Q: What does DD-PBE0 give for K2S4SnSr in No. 121?
A: The computed smallest direct gap is 4.145 eV.

Task: estimate the r2SCAN0 result for BiLaNa2S3Te in No. 6 (+0.5% [001] uniaxial strain).
Answer: computed smallest direct gap 3.522 eV

Q: What does B1WC give for AlAsPSc in No. 160 ((11-20) biaxial strain, ε = -1%)?
A: The computed smallest direct gap is 2.300 eV.

Task: estimate the r2SCAN meta-GGA result for CdK2S4Si in No. 121.
Answer: computed smallest direct gap 3.634 eV

Task: estimate the HSE06 hybrid DFT result for rhombohedral BaO3Ti in No. 160 (-1.6% [1-100] uniaxial strain).
Answer: computed smallest direct gap 4.040 eV
Measurements on unstrained BaO3Ti (P4mm) find a smallest direct gap of 3.05 eV (298 K, optical absorption).

Task: estimate the B3LYP result for GaIn3N4 in No. 121 ((001) biaxial strain, ε = +2%).
Answer: computed smallest direct gap 1.173 eV

Task: estimate the DFT (PBEsol) result for Mg3O5Zn2 in No. 12 ((010) in-plane biaxial strain of +1.5%, no out-of-plane cell relaxation).
Answer: computed smallest direct gap 2.606 eV

Task: estimate the RS-DDH result for beta-Ga2O3 in C2/m (at 15 GPa).
Answer: computed smallest direct gap 5.480 eV
Experimentally, Ga2O3 (β, monoclinic, C2/m) at ambient pressure has a smallest direct gap of 4.76 eV.

Task: estimate the DFT (PBEsol) result for CuFSeSr in No. 129.
Answer: computed smallest direct gap 1.298 eV
Measurements on CuFSeSr (P4/nmm) find a band gap of 2.8 eV (film, UV-vis-NIR optical transmission).

Q: What does HSE06 hybrid DFT give for As3Ga5InSb3 in No. 156 ((0001) biaxial strain, ε = +1.6%)?
A: The computed smallest direct gap is 0.189 eV, the energy relative to the unstrained cell is 5.654 meV/atom and the mean in-plane stress, positive in tension is 2.082 GPa.

Q: What does HSE06 hybrid DFT give for Ba2AuAs in Fm-3m (on the lattice of Ba2AuSb)?
A: The computed smallest direct gap is 1.289 eV.

Task: estimate the HSE06 hybrid DFT result for BeCd3SeTe3 in No. 25 (fixed Hg3BeSeTe3 cell).
Answer: computed smallest direct gap 1.776 eV

Task: estimate the DD-r2SCANH+SOC result for La2MgO6Si in No. 87 ((001) in-plane biaxial strain of +2.4%, no out-of-plane cell relaxation).
Answer: computed smallest direct gap 6.010 eV

Task: estimate the HSE06 hybrid DFT result for IrKS2 in No. 160.
Answer: computed smallest direct gap 2.423 eV

Q: What does HSE06 hybrid DFT give for Sr3NF3 in P21/m (on the lattice of Ba3NF3)?
A: The computed smallest direct gap is 2.529 eV.

Q: What does HSE06 hybrid DFT give for Mg2ZnN2 in I4/mmm?
A: The computed smallest direct gap is 1.410 eV.

Task: estimate the r2SCAN meta-GGA result for Ag2SSe3Y2 in No. 8 (external pressure of 8 GPa).
Answer: computed smallest direct gap 1.804 eV

Task: estimate the r2SCAN meta-GGA result for HfO5Sc2 in No. 15.
Answer: computed smallest direct gap 4.751 eV

Q: What does HSE06 hybrid DFT give for BMg3N3 in No. 123 (+2.4% [001] uniaxial strain)?
A: The computed smallest direct gap is 1.671 eV.

Task: estimate the HISS result for Ag2AlAsS4 in P1 (remark: doubtful: this method may have relaxed the cell to another structure than the given one).
Answer: computed smallest direct gap 3.073 eV

Task: estimate the r2SCAN+D3(BJ) result for InGa4Sb5 in R3m (at 6 GPa).
Answer: computed smallest direct gap 0.479 eV

Q: What does HSE06 hybrid DFT give for Au2CsF8Li in No. 44?
A: The computed smallest direct gap is 4.299 eV and the hole mass (harmonic mean over directions) is 2.858 m_e.

Task: estimate the DFT-LDA result for CN4Ti2 in No. 164 (fixed Hf2CN4 cell).
Answer: computed smallest direct gap 1.306 eV

Task: estimate the mTASK result for LaN6W2Y in No. 38.
Answer: computed smallest direct gap 2.274 eV

Q: What does HSE06 hybrid DFT give for BaMgTe2 in No. 63?
A: The computed smallest direct gap is 2.457 eV.

Task: estimate the DFT-LDA result for Mg3CdTeS3 in R3m (-0.5% uniaxial strain along [11-20]).
Answer: computed smallest direct gap 1.510 eV

Task: estimate the HSE06 hybrid DFT result for titanite-type CaGe2O5 in No. 15 ((001) in-plane biaxial strain of +2%, no out-of-plane cell relaxation).
Answer: computed smallest direct gap 4.311 eV

Task: estimate the r2SCAN+D3(BJ) result for Sc2Se3 in No. 148.
Answer: computed smallest direct gap 1.450 eV
Experiment gives Sc2Se3 (Fddd) a band gap of 2.13 eV.

Q: What does HSE06+D3(BJ) give for HfSe6SnZr in No. 149 ((0001) biaxial strain, ε = -1.5%)?
A: The computed smallest direct gap is 0.692 eV, the mean in-plane stress, positive in tension is -2.267 GPa and the energy relative to the unstrained cell is 5.339 meV/atom.

Q: What does DFT (PBEsol) give for LuO6Y3 in No. 156 (fixed La3LuO6 cell)?
A: The computed smallest direct gap is 3.538 eV.

Q: What does HSE06 hybrid DFT give for AlBiO6Zn2 in No. 146 ((11-20) biaxial strain, ε = -1%)?
A: The computed smallest direct gap is 2.612 eV.

Q: What does DD-RSH-CAM give for HgSiSbH in P3m1?
A: The computed smallest direct gap is 2.450 eV.